Computed values

At the DFT (PBEsol) level, tetragonal Mg3RhCu2 (space group P4/mmm, #123) (remark: without LO-TO splitting) shows a highest zone-center phonon of 318 cm⁻¹.
At the SevenNet-l3i5 (machine-learned potential) level, orthorhombic SrCaIr2Fe2Ge4 (space group C222, #21) shows a formation energy of -0.5 eV per atom.
At the HSE06 hybrid DFT level, KRbNaBiF6 (space group F-43m) (on the lattice of KRbNaInF6) shows a mean distance to the nearest neighbour of 2.332 Å and a mean distance from the Bi site to its 6 nearest neighbours of 2.206 Å.
According to r2SCAN meta-GGA, cubic Nb6NiPt (space group Pm-3, #200) has a lowest optical phonon at the zone centre (negative if imaginary) of 88.75 cm⁻¹.
According to DFT (PBEsol), tetragonal BaBe2As2 (space group I4/mmm, #139) (remark: without LO-TO splitting) has a highest zone-center phonon of 513 cm⁻¹.
At the DFT (PBEsol) level, AgPbSeF (space group P4/nmm) (-1.5% biaxial strain in the (001) plane) shows an energy relative to the unstrained cell of 2.388 meV/atom and a mean in-plane stress, positive in tension of -1.334 GPa.
At the rVV10 level, α-As2Te3 (space group C2/m, #12) shows a volume of 30 Å³ per atom. In the lab, it shows a volume of 28.45 Å³/atom (diffraction).
According to DFT (PBEsol), rhombohedral Ge3Si4 (space group R-3m, #166) has a volume of 21 Å³ per atom.
At the B3PW91 level, orthorhombic AgCu2PS4 (space group Pmn21, #31) (+0.8% biaxial strain in the (001) plane) shows a calculated band gap of 2.7 eV.
According to optPBE-vdW, Pb5STe4 (space group C2/m) (remark: doubtful: it includes the strain energy of another functional's geometry) has a formation energy of -0.5 eV per atom.
According to HSE06 hybrid DFT, hexagonal WHf3Se8 (space group P-6m2, #187) (on the lattice of WHf3S8) has a calculated band gap of 0.0 eV.
At the DFT (PBEsol) level, monoclinic Cu3AuAg (space group C2/c, #15) shows a bulk modulus of 156 GPa.
According to PET-OMat-S (machine-learned potential), rhombohedral NiGeO3 (space group R3c, #161) (remark: not the ground state) has a volume of 10 Å³ per atom.
At the r2SCAN meta-GGA level, rhombohedral Ni3C shows a formation energy of 0.0 eV per atom. In the lab, Ni3C (hexagonal, R-3c) shows a formation enthalpy of 36 kJ/mol (298 K).
At the AM05 level, orthorhombic Ni2Sn (space group Pmmn, #59) shows a calculated band gap of 0.0 eV.
According to r²SCAN-L, orthorhombic Au3Ga2B (space group Pmm2, #25) has a density of states within about 0.2 eV of the Fermi level of 0.342 states/eV per atom.
At the HSE06 hybrid DFT level, trigonal Nb6CN5 (space group P-3m1, #164) shows a volume of 11 Å³ per atom.
According to rev-vdW-DF2, CaZnPH (space group R-3m) (remark: without LO-TO splitting) has a highest zone-center phonon of 1319 cm⁻¹.
At the DFT (PBEsol) level, rhombohedral K2TlAsBr6 (space group R3, #146) shows a bulk modulus of 17 GPa.
According to HSE06 hybrid DFT, hexagonal MgZn2Se3 (space group P63mc, #186) has an electron effective mass of 0.15 electron masses.
At the r2SCAN meta-GGA level, Zr2W3N5 (space group P-6m2) shows a phonon-limited resistivity at 300 K of 55 μΩ cm.
At the HSE06 hybrid DFT level, tetragonal Ru2Ge3 shows a volume of 15 Å³ per atom. In experiments on it, the volume is 14.76 Å³/atom (diffraction).
At the r²SCAN+SOC level, rhombohedral RbZn4P2Bi (space group R-3m, #166) shows a density of states within about 0.2 eV of the Fermi level of 0.142 states/eV per atom.
At the PBE0 level, orthorhombic LiTlInNbTe4 (space group I222, #23) shows a calculated smallest direct gap of 2.369 eV.
According to r2SCAN meta-GGA, tetragonal HfSiS4 (space group I41/amd, #141) has a volume of 21 Å³ per atom.
At the TM level, rhombohedral Cs3TlF4 (space group R3m, #160) shows a formation energy of -2.5 eV per atom.
According to HSE06 hybrid DFT, hexagonal YScCS (space group P-6m2, #187) (remark: doubtful) has a calculated band gap of 0.6 eV.
According to BEEF-vdW, trigonal NaRbZnS2 (space group P3m1, #156) (remark: doubtful) has a hole mass (harmonic mean over directions) of 1.605 m_e.
At the AM05 level, tetragonal ordered Mg0.75Zn0.25Se (space group P4/mmm, #123) shows an electron effective mass of 0.23 electron masses.
According to DFT (PBEsol), tetragonal IrPtSn4 (space group P4/mmm, #123) (-0.8% biaxial strain in the (001) plane) has an energy relative to the unstrained cell of 0.835 meV/atom and a mean in-plane stress, positive in tension of -1.070 GPa.
According to PET-OMat-S+D3(BJ) (machine-learned potential), trigonal HfVBr6 (space group P-31m, #162) has a shear modulus (Hill average) of 7.08 GPa, a Young's modulus (Hill average) of 18.07 GPa, an elastic constant C11 of 22.24 GPa, an elastic constant C12 of 5.63 GPa, an elastic constant C13 of 4.43 GPa and an elastic constant C33 of 57.24 GPa.
According to HSE06 hybrid DFT, tetragonal Zn4SeSPo2 (space group I-4, #82) (+3% uniaxial strain along [110], other dimensions held) (remark: without LO-TO splitting) has a highest zone-center phonon of 262 cm⁻¹.